- SrCaGe [P4/nmm], (100) surface, 7.3 Å film: PBEsol γ$_{surf}$ 0.71 J/m^2
- L12 UTl$_{3}$: LDA mean density of states in a window of roughly ±0.4 eV centred on E$_{F}$ 1.748 states/eV per atom, largest single-site spin moment (m$_{max}$) 2.471 Bohr magnetons; vs experiment: ordered moment 1.6 μB (for U)
- PtAl$_{4}$Si [R$\bar{3}$m, no. 166], neutral Al-on-Si antisite defect (AlSi), supercell size: 24 atoms: LDA (remark: doubtful) mean density of states in a window of roughly ±0.4 eV centred on E$_{F}$ 0.335 states/eV per atom
- Al$_{2}$O$_{3}$ [Pm, no. 6], Hg-for-Al substitution (HgAl) (site 6 of 6), 1-in-12 replacement: r2SCAN computed largest energy gap near the Fermi level 3.040 eV, computed gap between the highest occupied and lowest unoccupied levels 0.130 eV; vs experiment: undoped Al2O3 (R-3c): band gap 9.0 eV